Computed values

| formula | symmetry | case | method | remark | result | experimental value |
|---|---|---|---|---|---|---|
| Sn2SSe | P4/mmm | +1.6% uniaxial strain along [100], other dimensions held | WC | - | lowest zone-centre optic mode frequency (negative when imaginary) -66.50 cm^-1 | - |
| Al3As2Sb | Imm2 | +1% biaxial strain in the (001) plane | DFT (PBEsol) | - | unit cell dimension a 4.175 Å; b 12.52 Å; c-axis lattice parameter 5.774 Å; crystallographic density D_x 3.881 g/cm^3; ⟨d_NN⟩ 2.499 Å; shortest bond length from As to its first coordination sphere 2.470 Å | - |
| PbSi3C2Ge2 | P3m1 | - | rVV10 | - | cell volume per atom 17.2 A^3/atom | - |
| CaCl6LaNa | P312, #149 | - | PET-MAD-S 1.6 (machine-learned potential) | - | stiffness matrix element C44 17.58 GPa | - |
| HfO6Sr2Ti | Amm2, #38 | -2.4% biaxial strain in the (001) plane | DFT (PBEsol) | doubtful | conduction-band effective mass 2.15 m_0 | - |
| MoSe2 | - | freestanding sheet, on the lattice of MoS2 | RPBE | - | conduction band minimum below the vacuum level 3.67 eV | - |
| Ru4GeSi3 | R3 | +1.5% biaxial strain in the (0001) plane | PET-OMAD-S+D3(BJ) (machine-learned potential) | - | cell volume per atom 13.0 A^3/atom | - |
| AuCd | P63/mmc | - | DFT (r2SCAN) | - | mean density of states in a window of roughly ±0.2 eV centred on E_F 0.253 states/eV per atom; mean magnitude of the group velocity on the Fermi surface 11.75 10⁵ m/s | - |
| SbScSnTe4 | - | freestanding sheet | BLYP | doubtful | ionization potential (IP) 4.35 eV | - |
| AuBiCs2I6 | P4/mmm, #123 | - | MACE-MPA-0 (machine-learned potential) | - | stiffness matrix element C44 5.24 GPa; Voigt-Reuss-Hill Poisson ratio ν_VRH 0.297; polycrystalline longitudinal sound velocity 2.200 km s⁻¹; speed of sound (shear waves, polycrystal) 1.183 km s⁻¹; Debye temperature derived from elastic moduli 108.7 K | - |
| AgCoCu | P3m1, #156 | - | DFT (PBEsol) | - | magnetic moment per atom 0.00 μB per atom | - |
| wurtzite GaP | - | -2% biaxial strain in the (10-10) plane | DFT (PBEsol) | - | c-axis lattice parameter 6.189 Å; crystallographic density D_x 4.289 g/cm^3; ⟨d_NN⟩ 2.327 Å; shortest bond length from Ga to its first coordination sphere 2.327 Å; maximum first-shell bond length around gallium 2.343 Å; lattice strain Δd/d_0 of the (10-10) planes 1.172 % | GaP (P63mc): a = 3.839, c = 6.34 Å (nanostructure, powder X-ray diffraction); unstrained GaP (zincblende, F-43m): density 4.129 g/cm³ |
| 1T-HfS2 | - | - | GW (G0W0 from PBE) | - | calculated band-gap energy 1.71 eV | band gap 1.96 eV |
| Na2CuF4 | P21/c | - | DFT (PBE) | doubtful | conduction-band effective mass 4.86 m_0 | - |
| NV | Fm-3m, #225 | - | RPBE | without LO-TO splitting | highest Γ-point phonon frequency 341 cm^-1 | - |
| Y2TiAlO6 | P4/mmm | - | DFT (PBEsol) | - | N(E_F) 0.320 states/eV per atom | - |
| anatase-type O2Zr | I41/amd, #141 | +1% biaxial strain in the (001) plane | DFT (r2SCAN) | - | total (electronic + ionic) dielectric constant 16.2 | unstrained O2Zr (phase not stated): static permittivity 25 (approximate value) |
| C2HfW | P3m1, #156 | - | WC | doubtful: it includes the strain energy of another functional's geometry | E_form -0.03 eV atom⁻¹ | - |
| MgB2Cl8 | P-3m1 | - | PBE+D3(BJ) | - | crystallographic density D_x 2.020 g/cm^3; ⟨d_NN⟩ 1.909 Å; unit cell dimension a 6.441 Å; c-axis lattice parameter 7.542 Å; average first-shell bond length around the Cl site 1.863 Å | - |
| HfZrSeS3O2 | - | sheet, -1% biaxial strain in its plane | DFT (LDA) | - | hole effective mass m_h* harmonically averaged over directions 0.315 m_0; strain energy E_s 2.030 meV per atom; mean normal membrane stress (tension positive) -1.432 N/m | - |
| AlPbZn | P4mm, #99 | - | revTPSS | doubtful: it includes the strain energy of another functional's geometry | E_form 0.27 eV atom⁻¹ | - |
| BaO6SnTi2 | Imm2, #44 | - | DFT (PBEsol) | - | E_form -2.80 eV atom⁻¹ | - |
| CTaW | P3m1, #156 | - | DFT (PBEsol) | - | cell volume per atom 12.9 A^3/atom | - |
| In2O6ScY | R3, #146 | - | MACE-MPA-0 (machine-learned potential) | - | E_form -2.68 eV atom⁻¹ | - |
| In2PSb | P3m1, #156 | - | DFT (PBE) | - | bulk elastic modulus 45 GPa | - |
| Sr2ZrNbO6 | P4/mmm | - | DFT (LDA) | - | crystallographic density D_x 5.710 g/cm^3; ⟨d_NN⟩ 2.171 Å; unit cell dimension a 5.721 Å; c-axis lattice parameter 4.045 Å; avg. NN distance at the Nb site (6 neighbors) 1.997 Å | - |
| CFKMnO3 | P-6m2, #187 | - | DFT (r2SCAN) | not the ground state; doubtful | hole effective mass m_h* harmonically averaged over directions 2.115 m_0 | - |
| Ruddlesden-Popper HfO4Sr2 | - | +1.6% biaxial strain in the (100) plane | LAK | - | calculated minimum vertical band gap 4.614 eV | - |
| TiPt2PdSi4 | Pm | -3% biaxial strain in the (001) plane | DFT (LDA) | - | cell volume per atom 14.3 A^3/atom | - |
| HgSe2Te2Zn3 | Pmm2, #25 | +1% uniaxial strain along [100] | PBEsol+D3(BJ) | - | hole effective mass m_h* harmonically averaged over directions 0.104 m_0 | - |
| Eu2GaOs5Si8 | I4/mmm, #139 | - | PBE+U | - | maximum local spin moment 6.660 Bohr magnetons | - |
| Al2InN4Y | Pm, #6 | - | GW (G0W0 from PBE) | - | calculated minimum vertical band gap 2.558 eV | - |